- B1 ZnS: LDA (remark: doubtful: it includes the strain energy of another functional's geometry) energy relative to the P63mc (form 1) phase 282.5 meV/atom
- Sn2CGe (Cm, monoclinic): PBEsol average distance from the Sn site to the atoms in its nearest-neighbour shell 2.340 angstrom
- InGa2AlO6 (Cm), -1% biaxial strain in the (010) plane: MACE-MPA-0 (machine-learned potential) strain energy per atom 2.032 meV/atom, mean in-plane stress σ_∥ (positive = tensile) -2.832 GPa
- CdSi2 (R-3m, rhombohedral): LDA DOS near E_F (about ±0.2 eV) 0.297 states/eV per atom
- PtHg2 (P4/mmm, tetragonal), uniaxial strain ε = +3% along [110]: r²SCAN volume 22.7 A^3/atom [observed: unstrained PtHg2 (P4/mmm): volume = 21.33 Å³/atom (diffraction)]
- NbMo3 (P2/m, monoclinic): PBEsol DOS near E_F (about ±0.4 eV) 0.525 states/eV per atom
- WSSe, sheet: HSE06@PBE calculated band gap 2.19 eV
- CrMoO6 (P4mm, tetragonal): PET-MAD-S 1.6 (machine-learned potential) lowest Γ-point phonon frequency excluding acoustic modes (imaginary reported as negative) -248.0 1/cm